HSE12s gives MoCo₇ (P6̄m2) (remark: doubtful: the cell isn't fully relaxed) a calculated band-gap energy of 0.00 eV.
WC predicts that HfRh5 (Cmmm) has a calculated band-gap energy of 0.00 eV.
vdW-DF2 predicts that TiMoNbO₆ (P3̄1c) (remark: not the ground state) has a calculated band-gap energy of 0.00 eV.
HSE predicts that Ti6IrBi (Pm-3) (at 6 GPa) has a calculated band-gap energy of 0.00 eV.
HSE predicts that TeSe₃O (P1) (P = 1 GPa) has a calculated band-gap energy of 1.61 eV.
DFT-LDA gives Ba₂Au₂AsSb (P6̄m2) a calculated band-gap energy of 0.00 eV.
HSE gives Sr₂Fe₂BiSbN (Cm) (same cell size and shape as Sr₂Fe₂BiAsN) a calculated band-gap energy of 0.00 eV.
WC gives Ni₂CoAl₃ (P4/mmm) a calculated band-gap energy of 0.00 eV.
HSE gives Al₂In₄SbPAs₄ (Cm) a calculated band-gap energy of 0.97 eV.
HSE gives Au2InBi (P4/mmm) (-0.75% uniaxial strain along [100]) a calculated band-gap energy of 0.00 eV.
HSE06+D3 gives C₁₆H₄Br₄N₄ (P1̄) a calculated band-gap energy of 2.27 eV.
HSE gives KAg₂PCl₆ (R3) (biaxially strained by +3% in the (0001) plane, cell otherwise fixed) a calculated band-gap energy of 3.89 eV.
r2SCAN-L predicts that SrIrNi (Imma) has a calculated band-gap energy of 0.00 eV.
revTPSS predicts that pyrochlore Sc₂Si₂O₇ has a calculated band-gap energy of 3.99 eV.
GGA-PBEsol predicts that Au3PdIn2 (P3m1) has a calculated band-gap energy of 0.00 eV.
HSE predicts that TaNb₄VC₃ (Cm) has a calculated band-gap energy of 0.00 eV.
HSE12s predicts that GeC₂As₄ (Pn3̄m) has a calculated band-gap energy of 0.00 eV.
HSE06+D3(BJ) gives C6H14P4O4Te2 (P-1) (+1.2% biaxial strain in the (001) plane) a calculated band-gap energy of 1.17 eV.
rev-vdW-DF2 predicts that Nb₃Al₂Mo₄ (P3̄m1) has a calculated band-gap energy of 0.00 eV.
vdW-DF gives NbS₂ (P6̄m2) (under +3% shear between [112̄0] and [11̄00]) a calculated band-gap energy of 0.00 eV. When unstrained NbS2 (2H, P63/mmc) is measured, the band gap is 0 eV (a metal, no gap).
evGW0@r2SCAN predicts that ZnTiF₆ (Fm3̄m) (P = 8 GPa) has a calculated band-gap energy of 10.19 eV.
DFT-LDA predicts that GaAlBP₃ (Cm) has a calculated band-gap energy of 0.68 eV.
DD-r2SCANH+SOC gives CuNCO (Cmcm) a calculated band-gap energy of 3.57 eV.
HSE predicts that RbKBi₂P₂O (I4mm) has a calculated band-gap energy of 0.00 eV.
r²SCAN gives Sr₂SiS₄ (Ama2) a calculated band-gap energy of 3.81 eV. In experiments on Sr2SiS4 (monoclinic P21/m), the band gap is 4.35 eV (powder, diffuse reflectance).
HISS predicts that YPd₅Al₄ (P4/mmm) (ε_[100] = +0.75%, uniaxial) has a calculated band-gap energy of 0.00 eV.
AM05 gives PtCuNi (P3m1) a calculated band-gap energy of 0.00 eV.
TASK predicts that In₄NAs₂Sb (R3m) (uniaxially strained by -3% along [0001], zero transverse strain) has a calculated band-gap energy of 0.00 eV.
GAM gives In3GaAs2Sb2 (Pmm2) (+1.5% biaxial strain in the (001) plane) a calculated band-gap energy of 0.00 eV.
HSE predicts that BaPt₂Sb₂ (I4/mmm) has a calculated band-gap energy of 0.00 eV. Measurements on BaPt2Sb2 (CaBe2Ge2 type, P4/nmm) find a band gap of 0 eV (a metal, no gap).
TM gives Ag₂HgSnS₂Se₂ (Cm) a calculated band-gap energy of 0.00 eV.
DFT-LDA gives BaCo2Si (P63/mmc) (-3.6% biaxial strain in the (0001) plane, other dimensions held) a calculated band-gap energy of 0.00 eV.